First-principles data

At the GGA-PBEsol level, Sr4AuInN2 (Amm2) (+3.6% uniaxial strain along [100]) shows a volume of 24.5 A^3/atom.

At the WC level, ordered Hf<sub>0.5</sub>Zr<sub>0.5</sub>O<sub>2</sub> (C2/m) shows a computed E<sub>g</sub>^dir of 3.527 eV.

At the r2SCAN meta-GGA level, ordered Sn<sub>0.5</sub>Si<sub>0.5</sub>O<sub>2</sub> (I4<sub>1</sub>md) (under biaxial strain of -1.2% in the (001) plane) shows an a-axis length of 6.295 angstrom, a unit-cell parameter c of 5.940 angstrom, a ρ of 5.949 g/cm3, a mean nearest-neighbour distance of 1.804 angstrom, a minimum first-shell coordination distance d<sub>min</sub> of Sn of 1.979 angstrom and a longest Sn bond length in the first coordination shell of 2.051 angstrom.

At the SevenNet-l3i5 (machine-learned potential) level, ordered Sr<sub>0.5</sub>Ca<sub>0.5</sub>PbO<sub>3</sub> (Imm2) shows an enthalpy of formation of -1.72 eV/atom.

At the GGA-PBEsol level, PbFBr (P4/nmm) (on the lattice of PbFCl) shows a lowest zone-centre optic mode frequency (negative when imaginary) of 53.94 1/cm, a one-third of the trace of the high-frequency dielectric tensor of 5.857 and a directionally averaged long-wavelength refractive index of 2.420.

According to HSE06 hybrid DFT, ordered Ba<sub>0.5</sub>Sr<sub>0.5</sub>Hf<sub>0.5</sub>Ti<sub>0.5</sub>O<sub>3</sub> (F-43m) has a computed band-gap energy of 4.00 eV.

At the r2SCAN meta-GGA level, lithium sulfate (Li<sub>2</sub>SO<sub>4</sub>) (Fddd) (remark: without LO-TO splitting) shows a highest Γ-point phonon frequency of 1167 1/cm. As measured, Li2SO4 (P21/c) has a highest zone-centre phonon of 1194 cm⁻¹ (Raman).

At the GGA-PBE level, Ga<sub>9</sub>In<sub>2</sub>YN<sub>12</sub> (P1) (under biaxial strain of +1.5% in the (010) plane) shows an a-axis length of 6.417 angstrom, a unit-cell parameter b of 6.649 angstrom, a unit-cell parameter c of 8.667 angstrom, a ρ of 5.846 g/cm3, a mean nearest-neighbour distance of 1.998 angstrom and a minimum first-shell coordination distance d<sub>min</sub> of In of 2.117 angstrom.

According to PET-OMAD-S (machine-learned potential), Al6P2AsSb3 (Pmm2) has an enthalpy of formation of -0.27 eV/atom.

At the r2SCAN meta-GGA level, a two-dimensional (2D) nanosheet of MoSSe (remark: doubtful) shows an electron affinity (EA) of 4.61 eV.

According to DFT-LDA, Zn<sub>4</sub>PbS<sub>5</sub> (I-4m2) has an enthalpy of formation of -0.77 eV/atom.

At the PET-MAD-S 1.6 (machine-learned potential) level, CsCl-type CsI (Pm-3m) shows a volume of 48.7 A^3/atom. Measurements on it find a volume of 47.62 Å³/atom (diffraction).

According to GGA-PBEsol, rock-salt zinc telluride (lattice fixed to that of MnTe) (remark: without LO-TO splitting) has a highest Γ-point phonon frequency of 101 1/cm. Measurements on unstrained ZnTe (F-43m) find a highest zone-centre phonon of 176.8 cm⁻¹ (inelastic neutron scattering at room temperature).

According to AM05, PtPdGe<sub>2</sub> (P4mm) (initial space group P4mm) (remark: doubtful: it includes the strain energy of another functional's geometry) has an enthalpy of formation of -0.44 eV/atom.

At the r2SCAN meta-GGA level, bismuth scandate (BiScO<sub>3</sub>) (R3c) (lattice fixed to that of BiFeO<sub>3</sub>) shows a computed band-gap energy of 3.50 eV.

At the PBE+D3(BJ) level, ordered Hf<sub>0.5</sub>Zr<sub>0.5</sub>Cl<sub>4</sub> (P2) shows a volume of 27.7 A^3/atom.

According to GGA-PBEsol, ordered Cs<sub>2</sub>Zn<sub>0.5</sub>Hg<sub>0.5</sub>Cl<sub>4</sub> (Pm) has an enthalpy of formation of -1.60 eV/atom.

According to PBE+D3, a 2D sheet of AsBi3SSeTe4 (remark: doubtful) has an ionization energy of 5.23 eV.

At the r2SCAN meta-GGA level, Mn3Ni3O8 (R-3m) shows a highest spin magnetic moment among all atomic sites of 4.130 μB.

At the PBE+D3(BJ) level, antimony telluroiodide (SbTeI) (P2<sub>1</sub>/c) shows a volume of 36.3 A^3/atom. When SbTeI (C2/m) is measured, the volume is 34.63 Å³/atom (diffraction).

According to GGA-PBE, HgZnTe2 (P3m1) (on the lattice of CdZnTe2) (remark: without LO-TO splitting) has a highest Γ-point phonon frequency of 163 1/cm.

According to GGA-PBE, ScCrGe (Pnma) has a highest spin magnetic moment among all atomic sites of 1.960 μB.

According to GGA-PBEsol, Ti<sub>5</sub>SnN<sub>8</sub> (R-3m) (lattice fixed to that of SnGe<sub>5</sub>N<sub>8</sub>) has an electron effective mass of 0.41 m_e.

According to GGA-PBE, SnNiAuIn (P3m1) has an enthalpy of formation of -0.21 eV/atom.